| Formula | Space group | System | Theory | Remark | Result | measured |
|---|---|---|---|---|---|---|
| cubic NbAlPb2O6 | Fm-3m | - | DFT-r2SCAN | - | density 8.66 g/cm³; energy above competing phases 40 meV/atom; cohesive energy 5.61 eV/atom | - |
| orthorhombic YB2C2 | Pbam | - | DFT-r2SCAN | - | density 4.25 g/cm³; cohesive energy 6.85 eV/atom; states at Fermi level 0.192 per eV per atom | - |
| Ag3VTe4 | P-43m | - | r2SCAN+rVV10 | - | density 5.82 g/cm³; energy above competing phases 102 meV/atom; cohesive energy 3.18 eV/atom | - |
| PrC12Br2 | Fmmm | - | r2SCAN+rVV10 | 4f moments left out | net moment 0.0 μB per atom | - |
| monoclinic In2Si2O7 | C2/m | - | DFT-r2SCAN | - | calculated least direct gap 3.63 eV | - |
| tetragonal BeCu2SiS4 | I-42m | - | DFT-r2SCAN | - | energy of formation -0.7 eV per atom | - |
| (0001) rhombohedral Ti9Pt2N8 surface | R-3m | - | DFT-r2SCAN | - | adsorption energy of F by r2SCAN 0.23 eV | - |
| HfSi2P4 | R3m | - | DFT-r2SCAN | - | shear modulus 27 GPa; Young's modulus 65 GPa | - |
| monoclinic Co24CsGe26 | Pm | - | DFT-r2SCAN | - | volume 16 Å³ per atom | - |
| rhombohedral ScNaS2 | R-3m | - | DFT-r2SCAN | - | electronic permittivity by r2SCAN 5.50 | - |
| (102) orthorhombic ZnBa2S3 surface | Pnma | - | DFT-r2SCAN | - | surface energy 0.6 J/m² | - |
| (100) monoclinic Pb3Pd5 surface | C2/c | - | DFT-r2SCAN | - | surface energy 0.9 J/m² | - |
| rhombohedral Ga4Hf10Sc2C7Br | R-3m | - | DFT-r2SCAN | - | bulk modulus 147 GPa | - |
| (001) tetragonal AlGa surface | P4/nmm | - | the study of adsorption in HSE06+D4 (starting from r2SCAN's structures) | - | adsorption energy of Cl by HSE06+D4 -0.66 eV | - |
| La4Cu3Ge2O6 | P-3m1 | - | DFT-r2SCAN | - | net moment 0.0 μB per atom | - |
| TlBr2Cl | Pnna | - | r2SCAN+rVV10 | - | bulk modulus 18 GPa | - |
| hexagonal Sc12CsTe15 | P-62m | - | r2SCAN+rVV10 | - | energy of formation -1.4 eV per atom | - |
| HoCoC | P42/mmc | (101) surface | DFT-r2SCAN | - | adsorption energy of whole CH4 in r2SCAN -0.30 eV | - |
| monoclinic CdSb2O6 | P2 | - | r2SCAN+rVV10 | - | calculated band gap 1.4 eV | CdSb2O6 (P-31m): band gap = 3.48 eV (powder, diffuse reflectance) |
| bixbyite Al2O3 | - | - | DFT-PBEsol | - | net moment 0.0 μB per atom | - |
| Bi2MgTe4 | Fd-3m | - | HSE06 with spin-orbit coupling | - | calculated band gap 0.9 eV | - |
| orthorhombic Cd5S5HBr | Pmn21 | - | HSE06+D3 | - | calculated band gap 2.4 eV | - |
| tetragonal Al2PBr3 | I-42d | - | DFT-r2SCAN | - | bulk modulus 20 GPa | - |
| tetragonal Nb5Si2S4 | I4/mcm | - | DFT-r2SCAN | - | density 4.48 g/cm³; energy above competing phases 271 meV/atom; cohesive energy 5.66 eV/atom; states at Fermi level 0.48 per eV per atom | - |